DFT results

According to HSE06, tetragonal Al12Pt3Co (#123) ((001) biaxial strain, ε = -2.25%) has a density of states within about 0.4 eV of the Fermi level of 0.300 states/eV per atom.

According to rev-vdW-DF2, V2Zr2Se7Te (Pm) has a density of states within about 0.4 eV of the Fermi level of 0.555 states/eV per atom, a spin polarisation near the Fermi level of 57.86 % and a largest spin moment on one atom of 1.257 μB.

At the PBEsol level, tetragonal Zn2Ca2Sr3Ba5 (#107) (ordered, space group I4mm, 29% unlike pairs) shows a density of states within about 0.4 eV of the Fermi level of 1.319 states/eV per atom and an energy relative to the Imm2 order of 7.147 meV/atom.

According to PBEsol+SOC, tetragonal Sn4Fe (#124) has a density of states within about 0.4 eV of the Fermi level of 0.552 states/eV per atom.

According to HSE06, tetragonal ZrHf5Sc2N8 (#139) has a density of states within about 0.4 eV of the Fermi level of 0.233 states/eV per atom.

According to r²SCAN, trigonal GaZn2Ca3 (#164) ((10-10) biaxial strain, ε = +0.5%) has a density of states within about 0.4 eV of the Fermi level of 0.535 states/eV per atom, an energy relative to the unstrained cell of 0.156 meV/atom and a mean in-plane stress, positive in tension of 0.393 GPa.

According to PBEsol, In2PAs (P-3m1) (P-3m1 order with 25% unlike pairs) has a density of states within about 0.4 eV of the Fermi level of 0.396 states/eV per atom and an energy relative to the P-3m1 order with 12% unlike pairs of -1.033 meV/atom.

According to PBEsol, monoclinic Sn4Au4Sr3Ba (#12) has a density of states within about 0.4 eV of the Fermi level of 0.554 states/eV per atom.

At the PBEsol level, monoclinic Ir2CaBaO8 (#5) shows a density of states within about 0.4 eV of the Fermi level of 0.597 states/eV per atom, a spin polarisation near the Fermi level of 39.15 % and a largest spin moment on one atom of 0.480 μB.

At the SCAN level, hexagonal La5Sb3 (#193) shows a density of states within about 0.4 eV of the Fermi level of 0.972 states/eV per atom.

According to PBEsol, orthorhombic In5La4Te13 (#55) has a density of states within about 0.4 eV of the Fermi level of 0.217 states/eV per atom, a shear modulus (Hill average) of 18.61 GPa, a Young's modulus (Hill average) of 49.42 GPa, a Poisson's ratio (Hill average) of 0.328, a longitudinal speed of sound in a polycrystal of 3.345 km/s and a transverse speed of sound in a polycrystal of 1.692 km/s.

At the HSE06 level, tetragonal Ni2La3S6 (#139) ((001) biaxial strain, ε = -1.2%) (remark: doubtful: this method may have relaxed the cell to another structure than the given one) shows a density of states within about 0.4 eV of the Fermi level of 0.165 states/eV per atom.

At the r²SCAN level, cubic Fe13Ge3 (#221) (+0.75% uniaxial deformation along [110]) shows a density of states within about 0.4 eV of the Fermi level of 0.634 states/eV per atom, a spin polarisation near the Fermi level of -44.54 %, a largest spin moment on one atom of 2.885 μB, an energy relative to the unstrained cell of -0.176 meV/atom and a uniaxial stress, positive in tension of -0.048 GPa.

According to LDA, Mg2Pt9Ir (P4/mmm) has a density of states within about 0.4 eV of the Fermi level of 0.983 states/eV per atom.

According to mBEEF, HfIrSn (Pnma) has a density of states within about 0.4 eV of the Fermi level of 0.440 states/eV per atom and an energy relative to the P-62m structure of 195.1 meV/atom.

According to LDA, tetragonal Ni3Pt2CoSi6 (#99) (+1% uniaxial deformation along [110]) has a density of states within about 0.4 eV of the Fermi level of 0.294 states/eV per atom.

According to MS-B86bl, rhombohedral ZrInN2 (#166) has a density of states within about 0.4 eV of the Fermi level of 0.354 states/eV per atom.

At the PBEsol level, Ta4V6GeSi (P-3m1) (-1% biaxial strain in the (0001) plane) shows a density of states within about 0.4 eV of the Fermi level of 0.969 states/eV per atom, an energy relative to the unstrained cell of 3.324 meV/atom and a mean in-plane stress, positive in tension of -3.673 GPa.

At the PBEsol level, orthorhombic Al8Cu4Rh3Co (#44) ((001) plane strained biaxially by +1.5%, remaining dimensions unchanged) shows a density of states within about 0.4 eV of the Fermi level of 0.139 states/eV per atom, an energy relative to the unstrained cell of 6.621 meV/atom and a mean in-plane stress, positive in tension of 5.801 GPa.

At the AM05 level, orthorhombic RhNb (#51) shows a density of states within about 0.4 eV of the Fermi level of 0.907 states/eV per atom.

According to r²SCAN, In2B4AsPSb4 (Cm) has a density of states within about 0.4 eV of the Fermi level of 0.263 states/eV per atom.

According to PBEsol+SOC, orthorhombic IrUSi2 (#71) (remark: doubtful) has a density of states within about 0.4 eV of the Fermi level of 1.373 states/eV per atom, a largest spin moment on one atom of 1.277 μB and a largest orbital moment on one atom, in size of 2.025 μB.

At the r2SCAN+rVV10 level, tetragonal Al4NiCo5Ti2 (#139) shows a density of states within about 0.4 eV of the Fermi level of 0.667 states/eV per atom.

According to r²SCAN, cubic cobalt (#225) (↑↑↓↓ spin order) has a density of states within about 0.4 eV of the Fermi level of 1.511 states/eV per atom and a largest spin moment on one atom of 1.668 μB. Experiment gives Co (cubic close-packed (fcc), nanocrystalline, Fm-3m) an ordered moment of 1.8 μB (film, 21.6 nm, for Co, 300 K, SQUID magnetometry).

According to PBEsol, trigonal Fe4MoTa (#164) (remark: doubtful) has a density of states within about 0.4 eV of the Fermi level of 1.290 states/eV per atom, a spin polarisation near the Fermi level of 3.80 % and a largest spin moment on one atom of 1.072 μB.

According to r²SCAN, orthorhombic AlTiO3 (#62) (+3% uniaxial deformation along [010]) has a density of states within about 0.4 eV of the Fermi level of 0.256 states/eV per atom, a spin polarisation near the Fermi level of 99.91 %, a largest spin moment on one atom of 0.926 μB, an energy relative to the unstrained cell of 4.747 meV/atom and a uniaxial stress, positive in tension of 5.407 GPa.

At the r2SCAN+rVV10 level, Ir2CoPdSi2 (P3m1) (-1% biaxial strain in the (0001) plane) shows a density of states within about 0.4 eV of the Fermi level of 0.490 states/eV per atom, a spin polarisation near the Fermi level of -24.32 %, a largest spin moment on one atom of 1.619 μB, an energy relative to the unstrained cell of 3.292 meV/atom and a mean in-plane stress, positive in tension of -3.879 GPa.

At the TASK level, orthorhombic MoW2NbS8 (#25) shows a density of states within about 0.4 eV of the Fermi level of 0.245 states/eV per atom.

At the r²SCAN level, Fe3Ir8 (C2/m) (+2.25% shear strain between [001] and [010]) shows a density of states within about 0.4 eV of the Fermi level of 0.768 states/eV per atom, a spin polarisation near the Fermi level of 0.38 % and a largest spin moment on one atom of 3.197 μB.

According to r²SCAN, Nb4GaTe8 (F-43m) has a density of states within about 0.4 eV of the Fermi level of 0.601 states/eV per atom.

According to r2SCAN+D3(BJ), tetragonal bilayer strontium ruthenate (#139) ((110) biaxial strain, ε = -2%) has a density of states within about 0.4 eV of the Fermi level of 0.236 states/eV per atom, a spin polarisation near the Fermi level of -80.30 % and a largest spin moment on one atom of 1.237 μB.

According to r²SCAN, hexagonal Ni4BaO7 (#176) (with the lattice vectors of BaFe4O7) (remark: doubtful) has a density of states within about 0.4 eV of the Fermi level of 0.341 states/eV per atom, a spin polarisation near the Fermi level of -97.84 % and a largest spin moment on one atom of 1.730 μB.